First-principles data

formula  symmetry  system  method  remark  result  experiment
TiSi3O8  C2/m  -  r2SCAN meta-GGA  -  density 4.277 g/cm³; mean distance to the nearest neighbour 1.784 Å; lattice constant a 8.535 Å; lattice constant b 5.513 Å; lattice constant c 4.293 Å; β of the conventional cell 90.87 °  -
Sn2TiSiO8  P3m1  -  r2SCAN meta-GGA  doubtful: it includes the strain energy of another functional's geometry  formation energy -2.20 eV per atom  -
FeRuV2  P4/mmm  -1.6% biaxial strain in the (100) plane  RPBE  -  density of states within about 0.2 eV of the Fermi level 1.164 states/eV per atom; spin polarisation near the Fermi level 33.28 %; largest spin moment on one atom 1.736 μB; energy relative to the unstrained cell 5.799 meV/atom; mean in-plane stress, positive in tension -4.612 GPa  -
NbRuSr2O6  I4/m  -1.5% biaxial strain in the (001) plane  DFT (PBEsol)  -  magnetic moment 0.10 μB per atom  -
plumbous oxide (PbO)  Fm-3m  -  PBE+U  -  volume 18.5 Å³ per atom  PbO (P4/nmm): volume = 19.84 Å³/atom (diffraction)
CaH4MgO4  -  two-dimensional structure  r2SCAN meta-GGA  -  ionization energy 5.02 eV  -
Sc2InGa3N6  Pm  -  PET-OMat-S (machine-learned potential)  -  volume 10.9 Å³ per atom  -
NbTaV2Se8  C2/m  -  DFT (PBEsol)  -  formation energy -0.62 eV per atom  -
1T-WTe2  P-3m1  -  MACE-MPA-0 (machine-learned potential)  doubtful: it includes the strain energy of another functional's geometry  formation energy 0.05 eV per atom  WTe2 (Pmn21): formation enthalpy = -38 kJ/mol (single crystal, 298.15 K, fluorine combustion calorimetry)
cryolite-type trisodium yttrium hexafluoride  -  -  PET-MAD-S 1.6 (machine-learned potential)  -  lowest optical phonon at the zone centre (negative if imaginary) -55.97 cm⁻¹  -
ordered PbS0.5Se0.5  C2/m  -  r2SCAN meta-GGA  -  calculated smallest direct gap 0.696 eV  PbS0.5Se0.5 (alloy, Fm-3m): band gap = 0.33 eV (300 K)
SnSi2O6  C222  +1.5% biaxial strain in the (100) plane  DFT (PBE)  -  hole mass (harmonic mean over directions) 2.076 m_e; energy relative to the unstrained cell 2.431 meV/atom; mean in-plane stress, positive in tension 1.757 GPa  -
ZnMg5O6  P2/m  +2.25% shear strain between [001] and [100]  HSE06 hybrid DFT  -  calculated smallest direct gap 5.383 eV  -
Mo3WS3Se5  P3m1  +2.4% biaxial strain in the (0001) plane  PET-OMAD-S+D3(BJ) (machine-learned potential)  -  volume 18.4 Å³ per atom  -
MoWS2Se2  Pm  -  GW (G0W0@PBE)  -  calculated band gap 1.15 eV  MoWS2Se2 (alloy, P63/mmc): optical gap = 1.74 eV (nanostructure, UV-Vis absorbance)
CsCl-type ZnMn  -  -  RPBE  -  volume 14.4 Å³ per atom  volume = 14.47 Å³/atom (diffraction)